Computed values

formula & symmetry & case & theory & remark & result & measured \\
\hline
TaNi2Al3 & P4/mmm & - & vdW-DF & - & density of states within about 0.2 eV of the Fermi level 0.409 states/eV per atom & - \\
HfGaZn & Imma & in the HfGaAl lattice & HISS & - & density of states within about 0.2 eV of the Fermi level 0.401 states/eV per atom & - \\
FeB2 & Pmmn & on the lattice of RuB2 & DFT (LDA) & - & density of states within about 0.2 eV of the Fermi level 0.344 states/eV per atom & - \\
IrAg3 & Cmmm & - & vdW-DF3-opt2 & - & density of states within about 0.2 eV of the Fermi level 0.715 states/eV per atom; mean Fermi velocity 3.982 10⁵ m/s & - \\
La4Ag2O & I4/mmm & on the lattice of La4Cu2O & DFT-HSE06 & - & density of states within about 0.2 eV of the Fermi level 0.518 states/eV per atom & - \\
Ir5Pt & Cmmm & -1% biaxial strain in the (001) plane & WC & - & density of states within about 0.2 eV of the Fermi level 0.998 states/eV per atom & - \\
Y2TiInN & P4/mmm & - & r²SCAN+rVV10 & - & density of states within about 0.2 eV of the Fermi level 0.371 states/eV per atom; spin polarisation near the Fermi level 8.95 %; largest spin moment on one atom 0.942 μB & - \\
TaW2Ge6 & C222 & - & vdW-DF3-opt1 & - & density of states within about 0.2 eV of the Fermi level 0.378 states/eV per atom & - \\
L12 Ni3Mn & - & - & DFT-HSE06 & - & density of states within about 0.2 eV of the Fermi level 0.270 states/eV per atom; spin polarisation near the Fermi level -41.36 %; largest spin moment on one atom 3.949 μB & ordered moment = 3.2 μB (for Mn, ordered alloy) \\
fluorite-type PtSn2 & - & - & DFT-r2SCAN & - & density of states within about 0.2 eV of the Fermi level 0.317 states/eV per atom; mean Fermi velocity 9.340 10⁵ m/s & - \\
L21 TiCo2Al & - & biaxial ε∥ = +3.6%, (001) plane & DFT-HSE06 & doubtful & density of states within about 0.2 eV of the Fermi level 0.317 states/eV per atom; spin polarisation near the Fermi level 33.68 %; largest spin moment on one atom 1.220 μB & unstrained TiCo2Al (Fm-3m): ordered moment = 0.35 μB (for Co) \\
NiRh2Zn3 & P4/mmm & - & r²SCAN+SOC & - & density of states within about 0.2 eV of the Fermi level 0.438 states/eV per atom & - \\
IrB & P63/mmc & - & sX-LDA & - & density of states within about 0.2 eV of the Fermi level 0.102 states/eV per atom & - \\
Sn4PbSi3 & R3m & - & HISS & - & density of states within about 0.2 eV of the Fermi level 0.038 states/eV per atom; shear modulus (Hill average) 35.63 GPa; Young's modulus (Hill average) 88.59 GPa; elastic constant C11 105.3 GPa; elastic constant C12 34.03 GPa; elastic constant C13 27.84 GPa & - \\
TiWGe4 & F222 & - & DFT-PBEsol & - & density of states within about 0.2 eV of the Fermi level 0.477 states/eV per atom; Drude plasma energy (mean over directions) 3.578 eV; resistivity times mean free path, ρλ (mean over directions) 16.29 10⁻¹⁶ Ω m² & - \\
La2Sc2Si2N & I4/mmm & - & DFT-PBEsol & - & density of states within about 0.2 eV of the Fermi level 0.831 states/eV per atom; shear modulus (Hill average) 51.86 GPa; Young's modulus (Hill average) 129.4 GPa; elastic constant C11 181.3 GPa; elastic constant C12 57.04 GPa; elastic constant C13 36.35 GPa & - \\
Mg3HfPd4 & P4/mmm & - & TPSS & - & density of states within about 0.2 eV of the Fermi level 0.507 states/eV per atom & - \\
Ti4Fe & I4/m & - & AM05 & - & density of states within about 0.2 eV of the Fermi level 1.353 states/eV per atom & - \\
TaNi & P4/mmm & - & r²SCAN+SOC & - & density of states within about 0.2 eV of the Fermi level 0.914 states/eV per atom & - \\
TaMoVCrC2 & P4mm & under uniaxial strain of -2% in the [110] direction & MS-PBEl & - & density of states within about 0.2 eV of the Fermi level 0.512 states/eV per atom; energy relative to the unstrained cell 9.105 meV/atom; uniaxial stress, positive in tension -12.56 GPa & - \\
AlB2-type HfB2 & P6/mmm & - & rVV10 & - & density of states within about 0.2 eV of the Fermi level 0.096 states/eV per atom & - \\
MgScPtCu & F-43m & - & M06-SX & - & density of states within about 0.2 eV of the Fermi level 0.438 states/eV per atom; mean Fermi velocity 7.838 10⁵ m/s & - \\
Hf2NbSe2Te4 & P3m1 & - & v2-sregTM & - & density of states within about 0.2 eV of the Fermi level 0.398 states/eV per atom & - \\
MoPt2Ni & P4/mmm & - & r²SCAN+rVV10 & - & density of states within about 0.2 eV of the Fermi level 0.748 states/eV per atom; mean Fermi velocity 3.426 10⁵ m/s; spin polarisation near the Fermi level 62.61 %; largest spin moment on one atom 1.444 μB & - \\